First-principles data

## Ba3Ti2SnO9 in Cmmm, at 10 GPa
LAK results
calculated band gap: 2.89 eV

## trigonal ordered Hf₀.₂₅Zr₀.₇₅Se₂ in P-3m1, #164, (0001) biaxial strain, ε = -0.8%
PBE+D3(BJ) results
remark: without LO-TO splitting
highest zone-center phonon: 259 cm-1

## CuGe2SnO5 in P3m1, +1.5% biaxial strain in the (0001) plane
LDA results
density of states within about 0.2 eV of the Fermi level: 0.269 states/eV per atom
spin polarisation near the Fermi level: -48.83 %
largest spin moment on one atom: 0.171 μB

## Si2GeO6 in C2, +1.5% uniaxial strain along [100]
PBE results
lattice constant a: 8.943 Å
lattice constant b: 4.994 Å
lattice constant c: 5.557 Å
density: 3.008 g/cm³
mean distance to the nearest neighbour: 1.645 Å

## AlInN2 in P3m1
PBEsol results
volume: 12.1 Å³/atom

## monoclinic Ni₅Ge₃ in C2/c, #15, (100) biaxial strain, ε = -3%
PBE results
volume: 12.3 Å³/atom

## rock salt BaO in Fm-3m, #225
WC results
bulk modulus: 78 GPa
observed: bulk modulus 66.2 GPa (6-coordinated)

## zinc blende TiC
r2SCAN results
electron effective mass: 0.57 m_e

## antifluorite Be₂C, uniaxial strain ε = -1.5% along [111]
r2SCAN results
lattice constant a: 4.305 Å
density: 2.502 g/cm³
mean distance to the nearest neighbour: 1.841 Å
shortest distance from Be to its first shell of neighbours: 1.841 Å
longest distance from Be to its first shell of neighbours: 1.872 Å
mean transverse strain: 0.179 %
observed: unstrained Be2C (Fm-3m): density 2.42 g/cm³; unstrained Be2C (fluorite type, Fm-3m): a = 4.342 Å

## rhombohedral La₂FeBiO₆ in R-3, #148
r2SCANh results
remark: not the ground state
largest spin moment on one atom: 4.032 μB

## orthorhombic GeSe, uniaxial strain ε = -4.5% along [001]
rev-vdW-DF2 results
remark: doubtful
energy relative to the unstrained cell: 2.980 meV/atom

## hexagonal ordered Ti₀.₅Zr₀.₅N in P-6m2, #187
PBEsol results
volume: 10.6 Å³/atom

## trigonal ordered MoS₀.₅Se₁.₅ in P-3m1, #164, (0001) biaxial strain, ε∥ = +1.5%, ε⊥ = 0
PBE+D3(BJ) results
electron effective mass: 0.66 m_e

## trigonal ordered Cd₀.₅Hg₀.₅Te in P3m1, #156, ordering with P3m1 symmetry, 12% of pairs unlike
PBE results
formation energy: -0.30 eV/atom

## trigonal Ti₂Si₃C₅ in P3m1, #156, at 10 gigapascals
PBEsol results
remark: without LO-TO splitting
highest zone-center phonon: 896 cm-1

## trigonal Ga₃PAsSb in P3m1, #156, (0001) biaxial strain, ε = +0.75%
LDA results
density of states within about 0.2 eV of the Fermi level: 0.030 states/eV per atom
energy relative to the unstrained cell: 1.260 meV/atom
mean in-plane stress, positive in tension: 1.137 GPa

## cubic AgCd in Fd-3m, #227
PBE results
remark: without LO-TO splitting
highest zone-center phonon: 143 cm-1

## greenockite (CdS), (0001) biaxial strain, ε = +1.2%
PBEsol results
remark: doubtful
static dielectric constant: 9.8
observed: unstrained CdS (P63mc): static permittivity 9.53 (single crystal, SAW substrate)

## BCT-ZnO, uniaxial strain ε = -2.25% along [100]
PBEsol results
volume: 12.3 Å³/atom
observed: unstrained ZnO (P63mc): volume 11.90 Å³/atom (298 K, diffraction)

## orthorhombic TaWAs₂ in Pmm2, #25, (100) biaxial strain, ε = -3.6%
optB88-vdW results
lowest optical phonon at the zone centre (negative if imaginary): 69.51 cm⁻¹

## Ta4NbVC4 in C2/m
PBE results
density of states within about 0.2 eV of the Fermi level: 0.375 states/eV per atom

## tetragonal TiWO₅ in I4mm, #107, at 6 gigapascals
vdW-DF-cx results
volume: 16.7 Å³/atom

## tetragonal Ca₂TiMnO₆ in P4/mmm, #123
LDA results
remark: not the ground state; doubtful
density of states within about 0.2 eV of the Fermi level: 0.114 states/eV per atom
spin polarisation near the Fermi level: 95.13 %

## orthorhombic Ta₃CN₂ in Amm2, #38, (010) biaxial strain, ε = +1%
PBEsol results
energy relative to the unstrained cell: 4.348 meV/atom
mean in-plane stress, positive in tension: 6.055 GPa